Simulation summary

Calculations on InGa₃PSb₃ (R3m) (using the InGa₃AsSb₃ cell parameters) with r2SCAN meta-GGA yield a calculated E_gap of 0.00 eV.
With DFT-LDA, we obtain for NbWTi₂O₈ (Pm) a calculated E_gap of 0.00 eV.
With r2SCAN meta-GGA, we obtain for Ga5AlN6 (P3m1) a calculated E_gap of 2.61 eV.
With DFT (PBEsol), we obtain for NbW₂Mo (Pmmm) ([100]–[001] shear strain: +3.38%) a calculated E_gap of 0.00 eV.
Measurements on SnSe2 (P-3m1) find a band gap of 1.0 eV (CdI2 type (C6), indirect). Calculations on 1T-SnSe₂ with GW (G0W0 from PBE) yield a calculated E_gap of 0.88 eV.
Calculations on PbSiGe₂ (P3m1) ((112̄0) biaxial strain, ε = -2%) with r2SCAN+D3(BJ) yield a calculated E_gap of 0.00 eV.
With PBE+U, we obtain for BiFeO₃ (R3m) a calculated E_gap of 2.46 eV.
Calculations on LuTaO4 (P-4m2) with PBE0@PBE yield a calculated E_gap of 5.22 eV.
Calculations on CaTaTe₃ (P6₃/mmc) with DFT (PBE) yield a calculated E_gap of 0.00 eV.
Calculations on InGa₂Al₂Sb₅ (Imm2) (at 2 GPa) with PBE+D3(BJ) yield a calculated E_gap of 0.50 eV.
With HSE06@PBE, we obtain for InGa₂N₃ (P3m1) ([112̄0]–[0001] shear strain: +2.25%) a calculated E_gap of 1.35 eV.
Calculations on IrCu2Al3 (P4/mmm) with PW91 yield a calculated E_gap of 0.00 eV.
With HSE06@PBE, we obtain for Cd₃Mg₃S₅Se (P3m1) a calculated E_gap of 2.64 eV.
Calculations on Hf3SnO8 (I-42m) with DFT (PBE) yield a calculated E_gap of 3.61 eV.
Calculations on Ca3Pb (Pm-3m) with DFT (PBE) yield a calculated E_gap of 0.00 eV.
Measurements on AlAs (F-43m) find a band gap of 2.15 eV (300 K). With HSE06 hybrid DFT, we obtain for AlAs (Pa3̄) a calculated E_gap of 0.99 eV.
Calculations on MgPbAs₂ (P3m1) with DFT (PBEsol) yield a calculated E_gap of 0.00 eV.
With r2SCAN meta-GGA, we obtain for a sheet of GeSe (remark: doubtful: it relaxed to a cell whose proportions differ from the given one's by over 8%) a calculated E_gap of 1.78 eV.
Experimentally, MgGeO3 (Pbca) has an optical gap of 5.68 eV (polycrystal, 295 K, diffuse reflectance). With DFT (PBE), we obtain for clinoenstatite-type MgGeO₃ a calculated E_gap of 2.64 eV.
With HSE06@PBE, we obtain for InGaSe₂ (P6₃mc) a calculated E_gap of 1.06 eV.
With r2SCAN meta-GGA, we obtain for SnSiO4 (Cmmm) a calculated E_gap of 3.18 eV.
When unstrained SiO2 (phase not stated) is measured, the band gap is 9.0 eV (300 K). With HSE06@PBE, we obtain for orthorhombic tridymite (SiO₂) (C222₁) (uniaxial [010] strain of +3%) a calculated E_gap of 7.36 eV.
Calculations on GaAl₂P₃ (P3m1) ((0001) biaxial strain, ε = -1.6%) with GW (G0W0 from PBE) yield a calculated E_gap of 2.06 eV.
With DFT (PBE), we obtain for HfGeSi4N8 (Pm) (-2.4% biaxial strain in the (001) plane) a calculated E_gap of 2.60 eV.
Calculations on Tl2TeCl6 (Fm-3m) (+2% uniaxial strain along [001]) with DFT (PBEsol) yield a calculated E_gap of 2.15 eV.
Calculations on NbWS₃Se (P3m1) ((0001) in-plane biaxial strain of +3%, no out-of-plane cell relaxation) with GFN1-xTB (tight binding) (remark: doubtful: it relaxed to a cell whose proportions differ from the given one's by over 8%) yield a calculated E_gap of 0.00 eV.
Experimentally, Al0.75Ga0.25N (alloy, wurtzite, P63mc) has a band gap of 5.25 eV (film, 300 K, deep-UV photoluminescence). Calculations on GaAl₃N₄ (Pm) ((001) biaxial strain, ε = +2.25%) with PW91 yield a calculated E_gap of 3.32 eV.
Calculations on HfSnTe₂Se₂ (C2) (uniaxial [100] strain of -1.5%) with HSE06 hybrid DFT yield a calculated E_gap of 0.95 eV.
When Ag3SBr (cubic anti-perovskite, Pm-3m) is measured, the band gap is 0.97 eV (film, photothermal deflection spectroscopy). With MS2, we obtain for Ag3SBr (R32) a calculated E_gap of 0.54 eV.
With r2SCAN meta-GGA, we obtain for Pt6Si5 (P21/m) (-2% uniaxial strain along [010]) a calculated E_gap of 0.00 eV.
Experimentally, Fe2GeS4 (Pnma) has a band gap of 1.36 eV (direct). Calculations on Fe₂GeS₄ (Fd3̄m) with DFT (PBEsol) yield a calculated E_gap of 0.00 eV.
Calculations on Pt₂Ti₂GeSi₃ (Pm) with r2SCAN+rVV10 yield a calculated E_gap of 0.00 eV.